Computed values

rhombohedral NbTi₆N₇ [R3̄m], C-on-N substitution (CN) (site 1 of 4), with 4.76% carbon / GGA-PBE / lattice constant a 3.021 Å / lattice constant c 52.02 Å / mean distance from the doped site to its 6 nearest neighbours 2.136 Å / change in volume per atom 0.316 %
β-Sn3N4 [P63/m], (0001) surface, 8.6 Å film / GGA-PBE / ionization energy 5.8 eV; vs expt.: Sn3N4 (Fd-3m): ionisation energy 5.9 eV (film)
Na3LiC2O6 [Cm] / r²SCAN (remark: doubtful: it includes the strain energy of another functional's geometry) / energy of mixing from Na2CO3 and Li2CO3 in the C2/m structure 27.11 meV/atom
rhombohedral Al₂Ga₂InSc₃O₁₂ [R3] / MACE-MPA-0+D3(BJ) (machine-learned potential) / shear modulus (Hill average) 88.34 GPa / Young's modulus (Hill average) 227.1 GPa / elastic constant C11 346.4 GPa / elastic constant C12 160.6 GPa / elastic constant C13 100.5 GPa / elastic constant C33 227.7 GPa
trigonal In₂AsP [P3m1] / GGA-PBEsol / volume 27 Å³/atom
As, P substituting for As in a sheet, 1 in 32 / GGA-PBEsol (remark: doubtful: the cell's symmetry or starting geometry may have kept it from a lower structure) / calculated widest gap near the Fermi level 0.230 eV / calculated gap between filled and empty levels 0.230 eV
orthorhombic In₂Al₂P₂AsSb [Pmm2] / GGA-PBEsol / calculated band gap 0.7 eV
orthorhombic MoWSe₄ [Pmma] / DFT-LDA (remark: doubtful: it includes the strain energy of another functional's geometry) / formation energy -0.7 eV/atom